Calculated properties

When the (001) surface of PdNi2B [Cmcm] (6.6 Å film) is calculated with HSE, the average DOS within approximately ±0.2 eV of the Fermi level is 0.399 states/eV per atom.

We ran r²SCAN on Mg₆SeS₂Te₃ [P31m] and found that its E_form is -1.28 eV/atom.

When a neutral C vacancy in Y2Sc2CSb2 [I4/mmm] (35-atom cell, from the pure elements) is calculated with r²SCAN, the ΔEf is 2.00 eV.

We ran rVV10 on a free-standing 2D crystal of ZrSnS₄ (zirconium tin sulfide) [Cm] (1 layer) and found that its E_form is -0.95 eV/atom.

We ran r²SCAN on As substituting for Si (site 6 of 8) in Mo2Co2Ni3Si8 [R3m] (1 in 24) and found that its cell parameter a is 3.765 Å, its length of lattice vector c is 49.23 Å, its average distance from the impurity site to the 10 nearest atoms is 2.687 Å and its change in cell volume per atom is 0.519 %.

We ran r²SCAN on a lithium-on-zinc substitution (LiZn) (site 3 of 3) in La₂CuZn₄Ga₃ intermetallic [C222] (1 in 12) and found that its substitution energy E_sub is 0.55 eV.

We ran rev-vdW-DF2 on HfTi₄N₄ (hafnium titanium nitride) [I4/m] (remark: doubtful: it includes the strain energy of another functional's geometry) and found that its E_form is -1.80 eV/atom.

When the (100) surface of La₂SbO₂ [I4/mmm] (8.0 Å film) is calculated with HSE12s+SOC (remark: doubtful: it includes the strain energy of another functional's geometry), the specific surface energy is 0.81 J/m2.

When a neutral arsenic antisite on the indium site (AsIn) (next to 2 As and 2 Sb) in ordered InAs₀.₂Sb₀.₈ [Cm] (30-atom cell) is calculated with HSE, the calculated largest gap near EF is 0.552 eV and the calculated energy gap between occupied and unoccupied states is 0.552 eV.

We ran GGA-PBEsol on a neutral copper antisite on the sulfur site (CuS) in Cs₂Cu₂SSe [Amm2] (36-atom cell, from the pure elements) and found that its ΔEf is 4.79 eV.

When the (110) surface of MgWRh₂ intermetallic [P4/mmm] (10.1 Å film) is calculated with MS-PBEl, the work function φ is 4.36 eV.

When a neutral V vacancy in V6PtGa [Pm-3] (32-atom cell) is calculated with r²SCAN, the avg. 1NN radial relaxation around the defect (+ outward, − inward) is -0.011 Å and the maximum host-atom displacement is 0.100 Å.

When TiNb₂Mo₃ intermetallic [Amm2] is calculated with r2SCAN+D3(BJ), the average DOS within approximately ±0.2 eV of the Fermi level is 0.942 states/eV per atom.

We ran r²SCAN on a neutral As-on-Sb antisite in In4PAs2Sb [P-42m] (32-atom cell) and found that its avg. 1NN radial relaxation around the defect (+ outward, − inward) is -0.128 Å and its maximum host-atom displacement is 0.128 Å.

We ran HSE on a sheet of Pb2CdO2I2 [C2/m] (2 layers) and found that its electron effective mass is 0.34 m0.

When the (110) surface of Ti3MoRh2 [P4/mmm] (6.6 Å film) is calculated with HSE (remark: doubtful: it includes the strain energy of another functional's geometry), the specific surface energy is 2.38 J/m2.

When CoPt₃Cu₈Al₂ intermetallic [Pm] is calculated with GGA-PBEsol, the E_form is -0.08 eV/atom.

When BaAg₂SnSe₃Te [P1] is calculated with HISS, the calculated largest gap near EF is 1.252 eV and the calculated energy gap between occupied and unoccupied states is 1.252 eV.

We ran PBEsol+DMFT on Nb3B4 [C2/m] and found that its long-time d-shell moment in the paramagnet (maximum over sites) is 0.036 μB and its maximum short-time (τ = 0) d-shell moment is 1.683 μB.

We ran r2SCAN+rVV10 on an aluminum-on-lead substitution (AlPb) (3-fold site) in tetragonal lead tetroxide (1 in 12) and found that its calculated largest gap near EF is 1.319 eV and its calculated energy gap between occupied and unoccupied states is 0.000 eV. Experiment gives undoped Pb3O4 (P42/mbc) a band gap of 2.1 eV (powder, optical).

We ran GGA-PBEsol on the (010) surface of Fe₂Zr₃Si₄ (iron zirconium silicide) [C2/m] (5.8 Å film) and found that its calculated bandgap energy is 0.00 eV.

We ran PBEsol+DMFT on Br substituting for O (site 4 of 5) in LiHFeAsO5 [P-1] (1 in 20) (remark: not the ground state) and found that its long-time d-shell moment in the paramagnet (maximum over sites) is 4.766 μB and its maximum short-time (τ = 0) d-shell moment is 4.788 μB.

When the (100) surface of Ca₂MgSbBi [Cmc2₁] (9.4 Å film) is calculated with TASK, the conduction band minimum below the vacuum level is 2.05 eV.

We ran r²SCAN on a neutral zinc-site vacancy (VZn) (next to 4 Rh, 3 Si and 4 Zn) in MgRh₂Zn₃Si₂ (magnesium rhodium zinc silicide) [P3m1] (32-atom cell, from the pure elements) and found that its ΔEf is 1.44 eV.